ordered Hf₀.₂₅Zr₀.₇₅O₂ (space group Pmm2) (+3% biaxial strain in (010), no Poisson relaxation) was studied in DFT-PBE, where its E_strain equals 19.63 meV atom⁻¹ and its average in-plane stress (tensile positive) equals 8.191 GPa. Within rSCAN, NbCo (space group Pm3̄m) is found to have a calculated band gap of 0.00 eV. Within LAK, MgCo₆P₄ (space group P6̄m2) (uniaxial [0001] strain of -1%) is found to have a volume per atom of 11.4 A^3/atom. Measurements on unstrained MgCo6P4 (P-6m2) find a volume of 11.62 Å³/atom (diffraction). H4CaMgO4 (space group C2/m) was studied in PBE+D3(BJ) (remark: without LO-TO splitting), where its highest optical phonon frequency at Γ equals 3738 cm^-1. Within DFT-PBEsol, In (space group Im3̄m) is found to have a volume per atom of 26.0 A^3/atom. In experiments on In (I4/mmm), the volume is 26.02 Å³/atom (diffraction). Tl₂TiF₆ (space group P3̄m1) was studied in DFT-r2SCAN, where its volume per atom equals 16.0 A^3/atom. ordered InSb₀.₂₅As₀.₇₅ (space group P4̄3m) (ε_biax = +1% in the (001) plane) was studied in DFT-PBEsol, where its minimum optical phonon frequency ω_min at the Γ point (imaginary modes negative) equals 45.07 cm^-1. Rb₂PbO₃ (space group Cmcm) was studied in DFT-PBEsol (remark: without LO-TO splitting), where its highest optical phonon frequency at Γ equals 600 cm^-1. In4Se3 (space group R-3m) (on the lattice of Bi4Se3) was studied in LDA (VWN), where its density of electronic states g(E) within roughly 0.2 eV on either side of the Fermi level equals 0.443 states/eV per atom. Within DFT-PBEsol, Pb4SnS4Te (space group R3m) (+1.5% uniaxial strain along [010]) is found to have a volume per atom of 26.8 A^3/atom. Within DFT-PBEsol, TiMoAlC (space group P-3m1) (+1% biaxial strain in the (0001) plane) (remark: without LO-TO splitting) is found to have a highest optical phonon frequency at Γ of 650 cm^-1. TiW (space group Cmmm) (+3% [010] uniaxial strain, lateral dimensions fixed) was studied in DFT-PBEsol, where its density of electronic states g(E) within roughly 0.2 eV on either side of the Fermi level equals 1.351 states/eV per atom, its mean carrier speed at the Fermi energy equals 4.069 10⁵ m/s, its E_strain equals 13.82 meV atom⁻¹ and its σ_uniaxial (tensile > 0) equals 9.211 GPa. Within DFT-PBE, Ta3Fe2Rh (space group Cmmm) is found to have a cell length a of 4.382 Å, a unit-cell edge length b of 13.08 Å and a lattice parameter c of 3.165 Å. WMoIrAg (space group Pmm2) (uniaxial [100] strain of +1.6%) was studied in DFT (LDA), where its cell length a equals 2.781 Å, its unit-cell edge length b equals 4.429 Å, its lattice parameter c equals 4.867 Å, its volumetric mass density equals 16.06 g/cm^3, its average nearest-neighbour interatomic distance equals 2.732 Å and its shortest center-to-vertex distance in the Mo coordination polyhedron equals 2.727 Å. Within vdW-DF, LiHTa₂O₆ (space group R3) (remark: doubtful: it includes the strain energy of another functional's geometry) is found to have a ΔH_f of -2.42 eV atom⁻¹. BP (space group R3̄m) was studied in DFT-PBEsol, where its G_VRH equals 154.4 GPa, its Young's modulus E in the Hill approximation equals 352.1 GPa, its stiffness matrix element C11 equals 395.1 GPa, its stiffness matrix element C12 equals 67.65 GPa and its stiffness matrix element C13 equals 37.44 GPa. Experimentally, BP (F-43m) has a shear modulus of 136 GPa and a Young's modulus of 324 GPa. Sn₂GeSiO₈ (space group I4̄) (ε_biax = -0.8% in the (110) plane) was studied in rigid-ion Morse (force field), where its E_strain equals 0.903 meV atom⁻¹ and its average in-plane stress (tensile positive) equals -2.119 GPa. fcc Co was studied in DFT-PBEsol, where its Debye temperature from elastic constants equals 544.0 K. In experiments on Co (Fm-3m), the Debye temperature is 410 K (cubic). BiVO4 (space group Cmmm) was studied in PBE+U (remark: doubtful: the gap is so narrow that the bands may be inverted), where its electron effective mass equals 0.48 m_0. IrPdSi2 (space group Pmn21) was studied in DFT-PBEsol, where its volume per atom equals 14.3 A^3/atom. Within DFT-r2SCAN, LiBi (space group P4/mmm) is found to have an incompressibility of 38 GPa. Within DFT-r2SCAN, C16 Zr₂Rh (ε_biax = -2.25% in the (001) plane) is found to have a minimum optical phonon frequency ω_min at the Γ point (imaginary modes negative) of 99.30 cm^-1. Mg₂PdIn (space group F4̄3m) was studied in WC, where its volume per atom equals 18.3 A^3/atom. HfTiTaN₃ (space group P3̄m1) (ε_biax = -0.75% in the (0001) plane) was studied in DFT-r2SCAN, where its density of electronic states g(E) within roughly 0.4 eV on either side of the Fermi level equals 0.358 states/eV per atom.